DFT results

Within rVV10, Mo2SSe2Te in P3m1 is found to have a frequency of the lowest Γ-point optical mode (negative values denote imaginary frequencies) of 23.14 cm^-1.
Within DFT-PBEsol, InSrP in No. 156 (using the SrInAs cell parameters) is found to have a frequency of the lowest Γ-point optical mode (negative values denote imaginary frequencies) of 99.05 cm^-1.
Within hybrid DFT (HSE06), Ag2TeI4 in I4/m is found to have a volume per atom of 39.8 Å³ per atom.
Within DFT-PBEsol, Cs4Cu4Te3Se in Cm is found to have a frequency of the lowest Γ-point optical mode (negative values denote imaginary frequencies) of 13.79 cm^-1, an average high-frequency dielectric constant of 4.878 and a direction-averaged n(0) of 2.209.
W2CaBaO8 in No. 82 was studied in DFT-PBEsol, where its static εr equals 11.6.
Within DFT-PBEsol, Pt2Na2P2S7O in No. 8 is found to have a volume per atom of 22.4 Å³ per atom.
Within MACE-MPA-0 (machine-learned potential), Ir2SrBaGe6 in No. 38 is found to have a volume per atom of 21.4 Å³ per atom.
WMo2S2Se4 in Cm (+2.4% uniaxial strain along [010], other dimensions held) was studied in optB88-vdW, where its computed band gap Eg equals 0.84 eV.
EuCa3Zn2 in P4mm was studied in DFT-PBEsol (remark: without LO-TO splitting), where its highest Γ-point phonon frequency equals 172 cm^-1.
Ni2Fe3 in No. 12 was studied in hybrid DFT (HSE06), where its volume per atom equals 11.9 Å³ per atom.
SrIrRhO6 in P312 was studied in PBEsol+SOC (remark: doubtful), where its magnetization M equals 0.01 μB per atom.
Within hybrid DFT (HSE06), Hf3Si in No. 139 is found to have a computed band gap Eg of 0.00 eV.
Within DFT-PBEsol, PbSrSO6 in No. 149 is found to have a volume per atom of 13.4 Å³ per atom.
GaAl2P3 in P3m1 (-0.8% uniaxial strain along [0001]) was studied in GFN1-xTB (tight binding), where its strain energy per atom equals 0.455 meV/atom and its tension-positive uniaxial stress equals -0.908 GPa.
zinc-blende SnGe ((110) in-plane biaxial strain of -2.25%) was studied in mBEEF, where its volume per atom equals 27.8 Å³ per atom.
RuNiPd8V2 in No. 12 ([010] axis strained by +2.4%, remaining dimensions unchanged) was studied in DFT-PBEsol (remark: without LO-TO splitting), where its highest Γ-point phonon frequency equals 240 cm^-1.
Within GFN1-xTB (tight binding), InB4N5 in I-4m2 (remark: without LO-TO splitting) is found to have a highest Γ-point phonon frequency of 1010 cm^-1.
Within DFT (LDA), ZnLiKTe2 in No. 119 is found to have a computed band gap Eg of 1.28 eV.
B5N3PAs in Imm2 was studied in PET-OMAD-S (machine-learned potential) (remark: without LO-TO splitting), where its highest Γ-point phonon frequency equals 1008 cm^-1.
Within DFT-PBEsol, Sn7S2Se2Te3 in No. 12 is found to have a frequency of the lowest Γ-point optical mode (negative values denote imaginary frequencies) of -26.64 cm^-1.
Within DFT-PBEsol, YCo2Si2 in I4/mmm (on the lattice of YAu2Si2) is found to have a DOS within ~0.2 eV of EF of 0.672 states/eV per atom, a spin polarization P close to the Fermi level of 20.65 %, a largest on-site spin moment of 0.591 μ_B, a direction-averaged Drude plasma frequency of 4.218 eV, a free-carrier plasma energy in the ab plane of 4.051 eV and a c-axis Drude plasma frequency of 4.534 eV.
C11b MoGe2 (-1.2% uniaxial deformation along [100]) was studied in rSCAN, where its volume per atom equals 15.0 Å³ per atom. In the lab, unstrained MoGe2 (Pnma) shows a volume of 15.65 Å³/atom (diffraction).
Within hybrid DFT (HSE06), Hf4CN2 in I4/mmm is found to have a formation energy from the elements of -1.34 eV per atom.
Li2BaSe2 in No. 139 was studied in r²SCAN+D3(BJ)+SOC, where its computed direct band gap equals 2.043 eV.
Within hybrid DFT (HSE06), CuAuCdGeS3Te in P1 (at 4 GPa) (remark: doubtful: two programs disagree under PBEsol) is found to have a cell length b of 5.655 Å.
Within DFT (r2SCAN), Ti3HfC2As2 in No. 156 is found to have a bulk resistivity at room temperature of 50.7 micro-ohm cm.
Co4Ir in No. 166 was studied in DFT (LDA) (remark: doubtful: it includes the strain energy of another functional's geometry), where its formation energy from the elements equals 0.15 eV per atom.
CuCoLaCa in No. 5 was studied in vdW-DF3-opt2, where its computed band gap Eg equals 0.00 eV.
Within DFT (r2SCAN), AlInAg2Te2Se2 in No. 1 is found to have an electron effective mass m* of 0.11 m0.
MnTiTe4 in No. 164 ([11-20], [0001] shear strain component = +1.5%) was studied in hybrid DFT (HSE06), where its magnetization M equals 0.52 μB per atom.
AuSrBaP in No. 216 was studied in DFT-PBEsol, where its frequency of the lowest Γ-point optical mode (negative values denote imaginary frequencies) equals 68.68 cm^-1 and its extraordinary minus ordinary refractive index equals 0.000.
Within PET-MAD-S 1.6 (machine-learned potential), Al2LiLu3 in No. 123 is found to have a frequency of the lowest Γ-point optical mode (negative values denote imaginary frequencies) of 58.17 cm^-1.